DFT results

1. α-HgNa: SevenNet-0 (machine-learned potential) (remark: doubtful) formation energy -0.3 eV atom⁻¹; vs observed: formation enthalpy -45.2 kJ/mol, or -0.234 eV/atom (298 K)
2. TaTe<sub>2</sub> (space group #194), ultrathin sheet, 1 layer: rSCAN vacuum work function 5.0 eV
3. C40 CrSi2 (space group P6222): SevenNet-0 (machine-learned potential) volume per atom 12 Å³/atom; vs observed: volume 12.02 Å³/atom (diffraction)
4. ordered TiGa<sub>0.25</sub>Al<sub>0.75</sub> (space group #47), niobium at the titanium position (NbTi), 1 in 16: MACE-MPA-0 (machine-learned potential) substitution energy E<sub>sub</sub> 0.1 eV
5. O<sub>4</sub>TaV (space group #65): DFT (PBE) magnetic moment per atom 0.3 μB/atom
6. ordered Ta<sub>0.5</sub>Nb<sub>0.5</sub>N (space group #25): DFT (r2SCAN) a-axis length 2.883 Å, b 2.947 Å, unit-cell edge length c 10.21 Å, theoretical density 11.56 g/cm^3, average nearest-neighbor distance 2.223 Å, minimum distance between any two atoms 2.210 Å
7. ordered WSe<sub>0.25</sub>S<sub>1.75</sub>, ultrathin sheet: DFT (PBEsol) (remark: doubtful) ionization potential (IP) 5.8 eV
8. B<sub>6</sub>La (space group #221), zirconium at the lanthanum position (ZrLa), 1 in 4: AM05 electronic DOS in a window of about ±0.4 eV centered on the Fermi energy 0.146 states/eV per atom
9. ordered LiGa<sub>0.5</sub>Al<sub>0.5</sub>O<sub>2</sub> (space group #20): mBJ calculated E<sub>gap</sub> 6.0 eV
10. ordered CuIn<sub>0.5</sub>Ga<sub>0.5</sub>O<sub>2</sub>(10-10) slab (space group #164), 13.6 Å film: DFT (PBEsol) average nearest-neighbor distance 1.889 Å, slab thickness between the outermost nuclei 13.22 Å, minimum distance between any two atoms 1.818 Å
11. Al<sub>6</sub>WZr (space group #12), neutral zirconium-on-aluminum antisite defect (ZrAl) (next to 8 Al, 2 W and 2 Zr), under +1% of biaxial strain in the (001) plane ({101} on the underlying tetragonal axes), 24-atom cell: DFT (PBE) electronic DOS in a window of about ±0.4 eV centered on the Fermi energy 0.280 states/eV per atom
12. WIrO4 (space group Cmmm), (010) surface, 6.8 Å film: DFT (PBE) average nearest-neighbor distance 1.981 Å, slab thickness between the outermost nuclei 6.082 Å, minimum distance between any two atoms 1.958 Å
13. AuKNa<sub>2</sub>O<sub>2</sub>(001) slab (space group #58), 7.9 Å film: PBE+D3 calculated minimum direct energy gap 1.163 eV
14. ordered Ga<sub>0.6</sub>Al<sub>0.4</sub>Sb, slab cut parallel to the (11-20) plane, about 9 Å thick ({110} on the underlying cubic axes): DFT (PBE) calculated minimum direct energy gap 1.019 eV
15. orthorhombic NiSiTi(001) slab, 3.5 Å film: DFT (PBEsol) electronic DOS in a window of about ±0.2 eV centered on the Fermi energy 1.178 states/eV per atom
16. ordered Ge<sub>1.5</sub>Si<sub>1.5</sub>N<sub>4</sub> (space group #5), antimony at the germanium position (SbGe) (site 2 of 2), 1 in 6: DFT-LDA a-axis length 9.387 Å, b 6.713 Å, unit-cell edge length c 6.535 Å, ⟨d⟩ from the doped site to its 4 NNs 2.053 Å, change in cell volume per atom 3.439 %